First-principles data

* Pt2Al3 (P-3m1): GGA-PBEsol enthalpy of formation -0.99 eV atom⁻¹ [observed: formation enthalpy = -475 kJ/mol (quoted from the de Boer and Pretorius compilations)]
* tetragonal magnesium fluoride, at the r2SCAN geometry: r²SCAN with independent particles and HSE06's gap, at 589 nm optical refractive index 1.38, birefringence magnitude 0.0129 [observed: refractive index = 1.39 (at 633 nm), size of the birefringence = 0.012 (single crystal, at 589.3 nm)]
* nickel(II) sulfate (Cmcm, No. 63): vdW-DF-cx calculated band gap 1.06 eV
* chromium(III) oxychloride (Pmmn, No. 59): PBE+U (remark: from a calculation that gave no moduli) single-crystal elastic constant C11 144 GPa, single-crystal elastic constant C12 24.5 GPa, single-crystal elastic constant C13 1.1 GPa, single-crystal elastic constant C33 2.7 GPa, single-crystal elastic constant C44 0.6 GPa, single-crystal elastic constant C66 47.8 GPa
* AuYGe (P6₃mc, No. 186): r²SCAN0 cell volume per atom 20.6 Å^3/atom [observed: volume = 20.52 Å³/atom (diffraction)]
* CrNaSi₂O₆ (C2/c, No. 15): rVV10 cell volume per atom 10.8 Å^3/atom [observed: volume = 10.47 Å³/atom (diffraction)]
* strontium bismuth niobate (Cmc2₁, No. 36): optB88-vdW unit cell dimension a 25.016 Å, cell length b 5.584 Å, unit-cell parameter c 5.592 Å [observed: a = 25, b = 5.506, c = 5.506 Å (diffraction, on the paper's own axes)]
* stage-1 rubidium graphite: vdW-DF-cx unit cell dimension a 4.970 Å, cell length b 8.608 Å, unit-cell parameter c 22.229 Å [observed: a = 4.926, b = 8.532, c = 22.471 Å (X-ray diffraction, on the paper's own axes)]